First-principles data

[DFT (r2SCAN)] Mg1 Se3 Zn2 [Imm2, orthorhombic], ε_[001] = +4.5%, uniaxial: electron effective mass m* = 0.15 m₀
[PET-MAD-S 1.6 (machine-learned potential)] N11 Si6 Y3 [P4bm, tetragonal]: volume = 11.9 Å^3/atom
[DFT-PBEsol] Cs2PbGeI6 [Fm-3m], +3% biaxial strain in the (001) plane: volume = 46.4 Å^3/atom
[RPBE] SnGeSi [Pmm2], +1.5% uniaxial strain along [001], other dimensions held: DOS within ~0.4 eV of E_F = 0.096 states/eV per atom
[SevenNet-l3i5 (machine-learned potential)] wurtzite aluminium antimonide, +0.5% isotropic strain within the (0001) plane: volume = 30.4 Å^3/atom; vs experiment: unstrained AlSb (F-43m): volume = 28.86 Å³/atom (diffraction)
[DFT-PBEsol] C1 N4 Ta2 V3 [Cm, monoclinic], at the lattice parameters of Ta2Nb3CN4: mean distance to the closest neighbouring atom = 2.173 Å, mean distance d_avg of the 6 nearest atoms from the V site = 2.210 Å
[PET-MAD-S 1.6+D3(BJ) (machine-learned potential)] BeIn2P2S [P-6m2]: ΔH_f = -0.16 eV per atom
[PBE0@PBE] As2 Ga1 Li1 O7 [C2, monoclinic]: computed minimum direct energy gap = 5.207 eV
[DFT-PBEsol] Ca1 In2 Li1 [F-43m, cubic]: volume = 23.2 Å^3/atom
[DFT (r2SCAN)] Re1 S1 Se1, nanosheet, at the lattice parameters of WSSe (remark: doubtful): electron work function = 4.30 eV
[HSE06@PBE] Ge1 Pb1 Se4 Zn1 [I-4, tetragonal]: computed minimum direct energy gap = 1.691 eV
[DFT-PBEsol] ScPtSb [F-43m], on the lattice of YPtSb (remark: without LO-TO splitting): top zone-centre optical mode = 183 cm^-1
[GW (G0W0@PBEsol)] barium aluminum tantalate [Fm-3m, cubic]: computed minimum direct energy gap = 5.262 eV
[DFT (r2SCAN)] Mg3S2Se [Cm]: mean distance d_avg of the 4 nearest atoms from the Mg site = 2.490 Å
[PBE+D3(BJ)] Hf2 Pt3 Se10 [P-3m1, trigonal], at the lattice parameters of Ti2Pt3Se10: mean distance to the closest neighbouring atom = 2.559 Å, mean distance d_avg of the 6 nearest atoms from the Hf site = 2.654 Å
[rigid-ion Morse (force field)] CoCaCr4O8 [F-43m] (remark: not the ground state; without LO-TO splitting): top zone-centre optical mode = 932 cm^-1
[rigid-ion Morse (force field)] SiO2 [P6322] (remark: doubtful): volume = 17.0 Å^3/atom; vs experiment: SiO2 (P3121): volume = 12.58 Å³/atom (diffraction)
[DFT-PBEsol] Cd2OS [P3m1]: a-axis length = 3.831 Å, lattice parameter c = 6.306 Å, calculated density = 5.654 g cm⁻³, mean distance to the closest neighbouring atom = 2.270 Å, shortest Cd–neighbor distance in the first coordination shell = 2.173 Å, maximum distance from Cd to its first-shell neighbors = 2.511 Å
[PBE+U] As6 Eu2 Ni6 Sr1 [Immm, orthorhombic]: max. atomic spin moment m_s = 6.700 μ_B
[DFT-PBEsol] AgGaSn [I4mm], +2% biaxial strain in the (001) plane: volume = 20.1 Å^3/atom
[DFT-PBE] Co1 O2 Zn1 [Cm, monoclinic] (remark: doubtful): DOS within ~0.4 eV of E_F = 0.281 states/eV per atom
[PBE+U] LiCr2Te2O10 [C2/m]: a-axis length = 9.477 Å, cell length b = 6.051 Å, lattice parameter c = 8.657 Å, cell angle beta (conventional cell) = 118.2 °
[GFN1-xTB (tight binding)] ordered Ga0.5Al0.5As [P3m1, trigonal], -2.4% isotropic strain within the (0001) plane (remark: without LO-TO splitting): top zone-centre optical mode = 349 cm^-1
[DFT (LDA)] Ni2 Pd1 Sn1 [Fm-3m, cubic]: frequency of the lowest Γ-point optical mode (negative values denote imaginary frequencies) = 162.0 cm^-1
[DFT-PBEsol] Mg2 O3 Zn1 [P-3m1, trigonal], +1.5% isotropic strain within the (0001) plane: E_strain = 4.506 meV atom⁻¹, mean in-plane normal stress in the tension-positive convention = 5.266 GPa
[MACE-MPA-0 (machine-learned potential)] As3 Ga2 In1 [R3, rhombohedral]: ΔH_f = -0.30 eV per atom
[DFT (LDA)] Na2 Nb1 O6 Ta1 [R-3, rhombohedral], -3% strain along [0001], no Poisson relaxation (remark: doubtful): orientationally averaged effective hole mass (harmonic average) = 4.427 m₀
[DFT-PBEsol] 2H-copper indium oxide [P6_3/mmc, hexagonal], ε_[0001] = +3%, uniaxial: E_strain = 9.243 meV atom⁻¹, applied uniaxial stress (σ > 0 for tension) = 7.465 GPa
[rigid-ion Morse (force field)] rock-salt ZnO [Fm-3m], -1% uniaxial strain along [110]: E_strain = 0.846 meV atom⁻¹, applied uniaxial stress (σ > 0 for tension) = -3.013 GPa
[hybrid DFT (HSE06)] hafnium disulphide, nanosheet, +4% uniaxial strain along the shortest lattice vector: computed energy band gap = 1.78 eV
[revPBE] Cd6 S1 Te6 Zn1 [Cm, monoclinic], +1% isotropic strain within the (100) plane: computed minimum direct energy gap = 0.798 eV
[DFT-PBE] Ba2 O6 Pb1 Sn1 [P4/mmm, tetragonal], at the lattice parameters of Sr2PbSnO6 (remark: doubtful): DOS within ~0.2 eV of E_F = 0.044 states/eV per atom